Simulation summary

We ran DFT (r2SCAN) on VZn3 (Cmcm) and found that its volume is 14.0 Å³ per atom. Measurements on VZn3 (Pm-3m) find a volume of 14.24 Å³/atom (diffraction). We ran DFT-PBEsol on PdNiF$_{6}$ (palladium nickel fluoride) (No. 148) (+2.25% shear strain between [0001] and [11-20]) and found that its lowest optical phonon at the zone centre (negative if imaginary) is 150.9 cm⁻¹. We ran DFT (r2SCAN) on Mg4S3O5 (R3) and found that its formation energy is -1.55 eV per atom. When Ba$_{3}$HfZr$_{2}$O$_{9}$ (barium hafnium zirconium oxide) (No. 164) is calculated with DFT-PBEsol, the shear modulus (Hill average) is 100.5 GPa, the Young's modulus (Hill average) is 250.8 GPa, the elastic constant C11 is 294.0 GPa, the elastic constant C12 is 94.80 GPa and the elastic constant C13 is 106.8 GPa. When Ag$_{3}$GaP$_{2}$O$_{8}$ (No. 12) is calculated with DFT (r2SCAN), the lowest optical phonon at the zone centre (negative if imaginary) is -74.00 cm⁻¹, the mean electronic relative permittivity is 3.716 and the long-wavelength refractive index (mean over directions) is 1.928. We ran DFT-PBEsol on t-hafnia (+2% uniaxial strain along [110], other dimensions held) (remark: without LO-TO splitting) and found that its highest zone-center phonon frequency is 643 cm⁻¹. In the lab, unstrained HfO2 (P21/c) shows a highest zone-centre phonon of 773 cm⁻¹ (Raman scattering). We ran DFT (r2SCAN) on TaZnBi intermetallic (No. 139) and found that its density is 12.10 g/cm³, its mean distance to the nearest neighbour is 2.853 Å, its lattice constant a is 4.196 Å, its lattice constant c is 14.19 Å and its mean distance from the Ta site to its 12 nearest neighbours is 2.944 Å. We ran DD-PBE0 on geikielite (magnesium titanate) (No. 148) (-3.6% uniaxial strain along [1-100]) and found that its computed smallest direct gap is 5.811 eV. Measurements on unstrained MgTiO3 (R-3) find a band gap of 3.7 eV (298 K). When ScPdGa intermetallic (No. 187) is calculated with DFT-PBEsol, the volume is 16.9 Å³ per atom. We ran hybrid DFT (HSE06) on HfMo$_{5}$Ga$_{2}$ intermetallic (No. 115) (on the lattice of HfCr5Ga2) and found that its computed band gap is 0.00 eV. When CsLuSeTe (No. 160) is calculated with MVS (remark: doubtful), the hole mass (harmonic mean over directions) is 0.474 m_e. When GeSe$_{2}$O$_{6}$ (No. 14) is calculated with r2SCAN+D3(BJ), the volume is 13.8 Å³ per atom. We ran HSEsol on ZrSnGe2O8 (Imm2) and found that its computed smallest direct gap is 3.383 eV. We ran DFT-PBEsol on Hf$_{2}$PtPd intermetallic (No. 65) (remark: doubtful: it relaxed to a cell whose proportions differ from the given one's by over 8%) and found that its bulk modulus is 185 GPa. When ordered Zr$_{2}$Si$_{0.75}$Ge$_{0.25}$ (No. 89) is calculated with MACE-MPA-0 (machine-learned potential), the bulk modulus is 120 GPa. When CdInPS (No. 160) (-2.4% uniaxial strain along [0001]) is calculated with DFT (r2SCAN), the lattice constant a is 4.191 Å, the lattice constant c is 19.98 Å, the density is 4.757 g/cm³, the mean distance to the nearest neighbour is 2.521 Å, the shortest distance from P to its first shell of neighbours is 2.522 Å and the longest distance from P to its first shell of neighbours is 2.530 Å. We ran DFT (r2SCAN) on Mg$_{3}$Zn$_{4}$Te$_{7}$ (magnesium zinc telluride) (No. 160) and found that its lowest optical phonon at the zone centre (negative if imaginary) is 19.81 cm⁻¹, its mean electronic relative permittivity is 6.518 and its long-wavelength refractive index (mean over directions) is 2.553. We ran PET-OMat-S (machine-learned potential) on KNaBa2Br6 (R3) and found that its volume is 41.3 Å³ per atom. When MgZr3N (Pmmm) (-1.2% uniaxial strain along [100]) is calculated with DFT-PBEsol, the volume is 18.5 Å³ per atom. We ran DFT-PBEsol on CsCaP (cesium calcium phosphide) (No. 129) (-1% biaxial strain in the (001) plane) and found that its static dielectric constant is 12.5. We ran DFT (r2SCAN) on CsRb$_{2}$P (cesium rubidium phosphide) (No. 225) and found that its computed smallest direct gap is 1.612 eV. We ran SevenNet-l3i5 (machine-learned potential) on CsRb3Se2 (P-4m2) (remark: without LO-TO splitting) and found that its highest zone-center phonon frequency is 99 cm⁻¹. When Sn$_{3}$PtS$_{3}$Se$_{5}$ (No. 156) is calculated with rVV10 (remark: doubtful: the gap is so narrow that the bands may be crossed or inverted), the computed smallest direct gap is 0.762 eV. When PbZn$_{3}$Se$_{2}$Te$_{2}$ (No. 8) is calculated with hybrid DFT (HSE06), the volume is 28.8 Å³ per atom.